Computed values

At the r2SCAN+rVV10 level, the (0001) face of RbSrCl₃ [R-3] shows an ionization potential of 6.8 eV.
At the r2SCAN+U level, wurtzite MnO [P63mc] shows a modulus of rigidity of 26 GPa and a Young's modulus E of 72 GPa. In the lab, MnO (Fm-3m) shows a Young's modulus of 176 GPa (polycrystal, 298 K). In the lab, MnO (rock salt, Fm-3m) shows a shear modulus of 68.9 GPa (303 K, Hill average of single-crystal constants, resonance).
At the HSE06 level, La$_3$SbO$_3$ [No. 12] shows an average volume per atom of 22 Å³ per atom. Experiment gives La3SbO3 (C2/m) a volume of 22.02 Å³/atom (293 K, diffraction).
At the r²SCAN level, TaGe (110) [No. 62] shows a surface energy of 1.0 J m⁻².
At the r²SCAN level, La$_3$ZnO$_6$ [No. 36] shows a mass density of 6.02 g cm⁻³, an energy relative to competing phases of 89 meV per atom, a cohesive energy (E$_{coh}$) of 6.05 eV atom⁻¹ and a D(E$_F$) of 0.25 per eV per atom.
At the optB86b-vdW level, HfCu [No. 129] shows a ΔH$_f$ of -0.2 eV atom⁻¹.
At the PBEsol+DMFT at 600 K with a fixed double counting, paramagnetic level, NiIrSi [Pnma] (double counting: fixed, bands: pbesol, kelvin: 600) shows an E$_g$ (DMFT, paramagnetic) of 0.0 eV, a DMFT quasiparticle mass enhancement m*/m$_b$ of 1.26, a DMFT Sommerfeld coefficient per mole of formula units of 6.2 mJ/(mol K²), a largest long-lived local moment along one axis in paramagnetic DMFT of 0.11 μ_B and a largest instantaneous local magnetic moment along one axis from DMFT of 0.99 μ_B.
According to diffusion Monte Carlo on cohesion (with LDA's fixed nodes), Ba5As2O2 [Ima2] has a DMC atomization energy per atom of 4.21 eV atom⁻¹.
According to HSEsol, Ba$_2$ZnSb$_2$ [No. 72] has an exothermicity of the O$_2$ uptake reaction of 6.78 eV per molecule.
At the r²SCAN level, HfCoGe [Pnma] (no spin) shows a ΔH$_f$ of -0.6 eV atom⁻¹.
At the r²SCAN level, MnNi$_2$ [No. 65] shows a theoretical bandgap of 0.0 eV.
At the r2SCAN+U level, Gd$_3$CuO$_6$ [No. 148] shows a ΔH$_f$ of -2.9 eV atom⁻¹.
At the r²SCAN level, NaLaRuH$_6$ [No. 216] shows a modulus of rigidity of 36 GPa and a Young's modulus E of 91 GPa.
At the HSE06 level, K$_2$Al$_2$O(OH)$_6$ [No. 41] shows a theoretical minimum direct band gap of 6.40 eV.
According to a photovoltaic cell's simulation (drift-diffusion from r2SCAN+rVV10 and HSE06, with an input set by hand), SbAs$_3$Te$_6$ [No. 8] (light: sun, lifetime: 1, gap: HSE06, bands: semilocal, shift: 0.19) (remark: with an input set by hand) has a power conversion efficiency (PCE) under sunlight of 4.65 %, a PV cell open circuit voltage under solar irradiation of 0.19 V, a short-circuit current per unit incident power under solar illumination of 490 mA/W and a fill factor under solar illumination of 50 %.
At the r²SCAN level, CaY$_6$Si$_2$S$_{14}$ [No. 143] shows an average volume per atom of 21 Å³ per atom.
According to r2SCAN+rVV10, Ba$_6$ZrS$_8$ [No. 225] has a bulk modulus B$_0$ of 45 GPa.
At the r²SCAN level, Nb$_3$S$_4$ (11-20) [No. 176] shows a work function φ of 4.7 eV.
According to diffusion Monte Carlo on cohesion (with LDA's fixed nodes, against r2SCAN), magnesite (magnesium carbonate) [No. 167] has a diffusion Monte Carlo correction to the cohesive energy of -0.05 eV atom⁻¹.
At the r²SCAN level, Co2Ga3 [P-3m1] shows a mass density of 8.06 g cm⁻³, an energy relative to competing phases of 33 meV per atom, a cohesive energy (E$_{coh}$) of 3.76 eV atom⁻¹ and a D(E$_F$) of 0.62 per eV per atom.
According to r²SCAN, Al$_4$SnO$_7$ [No. 31] has a bulk modulus B$_0$ of 53 GPa.
At the r²SCAN level, NaAgGa$_2$O$_4$ [No. 164] shows a mass density of 6.26 g cm⁻³, an energy relative to competing phases of 7 meV per atom and a cohesive energy (E$_{coh}$) of 4.36 eV atom⁻¹.
At the r²SCAN level, FeCoAl [No. 156] shows an average volume per atom of 12 Å³ per atom.
According to r2SCAN+rVV10, ZrSe$_5$ [No. 63] has an average volume per atom of 26 Å³ per atom.
According to HSE06, Cu3PS4 [Pmn21] has a theoretical bandgap of 2.2 eV.
At the r2SCAN+rVV10 level, Cs$_2$K$_4$Co$_2$O$_5$ [No. 136] shows a theoretical bandgap of 1.6 eV.
At the r²SCAN level, TiGa$_6$ [No. 194] shows a net magnetic moment μ of 0.0 μ_B/atom.
At the HSE06+D3 level, IrSbTe [P213] shows an average volume per atom of 21 Å³ per atom.
According to r²SCAN, CaCd$_2$P$_2$ [No. 164] has a ΔH$_f$ of -0.7 eV atom⁻¹.
According to r2SCAN+rVV10, Hg$_2$Cd$_2$ZnTe$_5$ [No. 119] has a mass density of 6.63 g cm⁻³, an energy relative to competing phases of 11 meV per atom and a cohesive energy (E$_{coh}$) of 2.20 eV atom⁻¹.
At the r2SCAN+rVV10 level, AgGa$_3$As$_2$Se$_2$ [No. 115] shows a modulus of rigidity of 27 GPa and a Young's modulus E of 72 GPa.
At the r²SCAN level, HfZrCo$_4$B$_4$ [No. 123] shows a net magnetic moment μ of 0.0 μ_B/atom.